First-principles data

Within WC, wurtzite BP (P6_3mc, hexagonal) is found to have an average volume per atom of 11.6 Å^3/atom. When BP (F-43m) is measured, the volume is 11.77 Å³/atom (diffraction).

ZnHfP2 (R3m, rhombohedral) (4 GPa) was studied in LAK, where its average volume per atom equals 22.4 Å^3/atom.

GeSi4 (R-3m, rhombohedral) was studied in GFN1-xTB (tight binding), where its average volume per atom equals 22.4 Å^3/atom.

Hf3ZrO8 (Pmm2, orthorhombic) ((010) in-plane biaxial strain of +1.5%) was studied in PET-OMat-S+D3(BJ) (machine-learned potential), where its average volume per atom equals 11.3 Å^3/atom.

NiAg (P-6m2) was studied in revPBE, where its average volume per atom equals 14.8 Å^3/atom.

Within PBEsol, Zr3Si3N8 (R3, rhombohedral) ((0001) in-plane biaxial strain of -1.5%) is found to have an average volume per atom of 11.4 Å^3/atom.

Within PET-MAD-S 1.6 (machine-learned potential), TiPtCuAl3 (Amm2, orthorhombic) (3 GPa) is found to have an average volume per atom of 14.2 Å^3/atom.

Within PBEsol, Ni4SiGe3 (Pm) (+1% uniaxial strain along [010]) is found to have an average volume per atom of 12.8 Å^3/atom.

Within PBEsol, WCo4Ni3 (P-4m2, tetragonal) is found to have an average volume per atom of 10.9 Å^3/atom.

Within PBEsol, rock-salt BaSe ((001) in-plane biaxial strain of -0.75%) is found to have an average volume per atom of 35.1 Å^3/atom. Experiment gives unstrained BaSe (Fm-3m) a volume of 35.94 Å³/atom (diffraction).

CdHg3Se4 (P-43m) (-0.5% biaxial strain in the (001) plane) was studied in Stillinger-Weber (force field), where its average volume per atom equals 27.9 Å^3/atom.

Ta2Nb3N5 (P-6m2) was studied in PBEsol, where its average volume per atom equals 10.6 Å^3/atom.

Mg2GeSiO6 (R3, rhombohedral) was studied in SevenNet-0 (machine-learned potential), where its average volume per atom equals 9.6 Å^3/atom.

Ru (Fm-3m) was studied in TPSS, where its average volume per atom equals 13.6 Å^3/atom. Experiment gives Ru (P63/mmc) a volume of 13.55 Å³/atom (diffraction).

In2GaAlS6 (R3, rhombohedral) was studied in PBE, where its average volume per atom equals 20.4 Å^3/atom.

GaAlTe3 (C2/m) was studied in PBE, where its average volume per atom equals 29.6 Å^3/atom.